Calculated properties

| crystal | symmetry | case | theory | remark | energy of formation [eV/atom] | lab value |
|---|---|---|---|---|---|---|
| H1 Li1 O1 | P4/nmm | - | vdW-DF3-opt2 | - | -1.6 | formation enthalpy = -487.4 kJ/mol (powder, 298.15 K, solution calorimetry in water) |
| L12 Mn3Ir | - | geometry optimized with r2SCAN | RPA | from α-Mn | -0.3 | - |
| NaBa2Cu3S5 | C2/m | - | BLYP | - | -1.0 | - |
| B9 Ba1 Li1 O15 | R-3c | - | PBE+D3 | - | -2.5 | - |
| β-MgMoO4 | - | - | GGA-PBE | - | -2.3 | formation enthalpy = -1400 kJ/mol, or -2.419 eV/atom (298 K, Kubaschewski's thermochemical tables) |
| α-WB | I41/amd | - | BEEF-vdW | - | -0.4 | formation enthalpy = -63 kJ/mol (α, tetragonal Bg α-MoB-type, 298 K) |
| Ba2NiWO6 | Fm-3m | - | revPBE | - | -2.1 | - |
| BaHgSe2 | Pmc21 | - | r2SCAN0 | - | -1.5 | - |
| monoclinic HfO2 | P21/c | - | HSE06+D3 | - | -3.7 | formation enthalpy = -1145 kJ/mol (298 K, Barin thermochemical tables) |
| Fe12 O19 Sr1 | P63/mmc | - | r2SCAN+rVV10 | - | -1.8 | - |
| Cu2 Sb1 | P4/nmm | - | MACE-MPA-0 (a learned potential that was trained on PBE), at its own relaxed structure and not DFT's | - | 0.0 | formation enthalpy = -2.74 kcal/mol (298 K) |
| F2 S3 Sn1 Sr2 | Pnma | - | GGA-PBE | - | -2.2 | - |